{"formula": "Sb4S3Te3", "sg": "Cm", "case": "sheet, 1-layer", "xc": "PBE+D3(BJ)", "enthalpy of formation [eV per atom]": -0.13}
{"formula": "Sb3GaSe4Te2", "sg": "Cm", "case": "sheet, 1-layer", "xc": "DFT (LDA)", "enthalpy of formation [eV per atom]": -0.16}
{"formula": "CsRbSiBrI5", "sg": "Imm2", "xc": "DFT (LDA)", "remark": "doubtful: it includes the strain energy of another functional's geometry", "enthalpy of formation [eV per atom]": -1.25}
{"formula": "NaLiTaNbO6", "sg": "R3", "xc": "RPBE", "remark": "doubtful: it includes the strain energy of another functional's geometry", "enthalpy of formation [eV per atom]": -2.48}
{"formula": "In2PSb", "sg": "R3m", "xc": "DFT-PBE", "remark": "doubtful: it includes the strain energy of another functional's geometry", "enthalpy of formation [eV per atom]": -0.11}
{"formula": "PbHgSe2", "sg": "R3m", "xc": "DFT (LDA)", "enthalpy of formation [eV per atom]": -0.16}
{"formula": "TaPO5", "sg": "C2/c", "xc": "DFT-PBEsol", "enthalpy of formation [eV per atom]": -2.67}
{"formula": "LaPtGa", "sg": "P-62m", "xc": "rev-vdW-DF2", "remark": "doubtful: it includes the strain energy of another functional's geometry", "enthalpy of formation [eV per atom]": -1.00}
{"formula": "Sc2TaNbO8", "sg": "P2", "xc": "DFT-PBE", "remark": "doubtful: it includes the strain energy of another functional's geometry", "enthalpy of formation [eV per atom]": -3.13}
{"formula": "MnCoPd2", "sg": "Pmmm", "xc": "MACE-MPA-0 (machine-learned potential)", "enthalpy of formation [eV per atom]": -0.07}
{"formula": "Al7BN8", "sg": "P3m1", "xc": "DFT-r2SCAN", "enthalpy of formation [eV per atom]": -1.48}
{"formula": "Sc2AlGaN4", "sg": "Cm", "xc": "WC", "enthalpy of formation [eV per atom]": -1.56}
{"formula": "Mg3Zn2O5", "sg": "C2/m", "xc": "DFT (LDA)", "remark": "doubtful: it includes the strain energy of another functional's geometry", "enthalpy of formation [eV per atom]": -2.57}
{"formula": "PbMg5TeSSe4", "sg": "Cm", "xc": "PET-OMat-S+D3(BJ) (machine-learned potential)", "enthalpy of formation [eV per atom]": -1.00}
{"formula": "CuInS2", "sg": "Ama2", "observed": "CuInS2 (I-42d): formation enthalpy = -221.7 kJ/mol", "xc": "DFT-PBEsol", "enthalpy of formation [eV per atom]": -0.48}
{"formula": "Mg2ZnAs2P4", "sg": "P-42m", "xc": "DFT-r2SCAN", "enthalpy of formation [eV per atom]": -0.07}
{"formula": "Nb2V2CN3", "sg": "Cm", "xc": "revPBE", "remark": "doubtful: it includes the strain energy of another functional's geometry", "enthalpy of formation [eV per atom]": -0.94}
{"formula": "half-Heusler YNiBi", "sg": "F-43m", "xc": "PW91", "remark": "doubtful: it includes the strain energy of another functional's geometry", "enthalpy of formation [eV per atom]": -0.72}
{"formula": "InN", "observed": "formation enthalpy = -4.8 kcal/mol (298 K)", "xc": "DFT-PBE", "enthalpy of formation [eV per atom]": 0.08}
{"formula": "YScTa2O8", "sg": "P2", "xc": "r²SCAN+D3(BJ)-ATM", "remark": "doubtful: it includes the strain energy of another functional's geometry", "enthalpy of formation [eV per atom]": -3.53}
{"formula": "SnGeSe2", "sg": "Pmc21", "case": "sheet, 1-layer", "xc": "r²SCAN+rVV10", "remark": "doubtful: it includes the strain energy of another functional's geometry", "enthalpy of formation [eV per atom]": -0.19}
{"formula": "ZnSnAsSb", "sg": "R3m", "xc": "PW91", "remark": "doubtful: it includes the strain energy of another functional's geometry", "enthalpy of formation [eV per atom]": -0.02}
{"formula": "WMoO6", "sg": "Cmm2", "xc": "LAK", "remark": "doubtful: it includes the strain energy of another functional's geometry", "enthalpy of formation [eV per atom]": -2.28}
{"formula": "InGaAlAs3", "sg": "Imm2", "xc": "DFT (LDA)", "remark": "doubtful: it includes the strain energy of another functional's geometry", "enthalpy of formation [eV per atom]": -0.32}